{"formula": "Ta₄Ru₂C₃N₃", "sg": "P6̄2m, hexagonal", "xc": "r2SCAN", "remark": "doubtful: it includes the strain energy of another functional's geometry", "formation energy [eV/atom]": -0.48}
{"formula": "zinc-blende ZnSe", "sg": "F-43m", "xc": "PBE", "computed band gap [eV]": 1.56, "experiment": "band gap = 2.58 eV (298 K)"}
{"formula": "Si2CO6", "sg": "C222", "xc": "PBEsol", "lowest optical phonon at the zone centre (negative if imaginary) [cm⁻¹]": -145.5}
{"formula": "KMgLaN2", "sg": "P-4m2", "case": "at 3 GPa", "xc": "PET-OMAD-S (machine-learned potential)", "volume [Å³/atom]": 21.7}
{"formula": "copper", "sg": "Fm3̄m, cubic", "xc": "PBEsol", "volume [Å³/atom]": 11.3, "experiment": "volume = 11.79 Å³/atom (293 K, diffraction)"}
{"formula": "half-Heusler ScNiBi", "xc": "PBE", "computed band gap [eV]": 0.20}
{"formula": "SrCaSb₄O₁₂", "sg": "P3̄1m, trigonal", "xc": "PBEsol", "hole mass (harmonic mean over directions) [m_e]": 3.443}
{"formula": "ZrTiVSi₃", "sg": "Amm2, orthorhombic", "case": "[001]–[010] shear strain: +2.25%", "xc": "AM05", "density of states within about 0.2 eV of the Fermi level [states/eV per atom]": 0.480, "energy relative to the unstrained cell [meV/atom]": 2.826, "shear stress [GPa]": 2.650}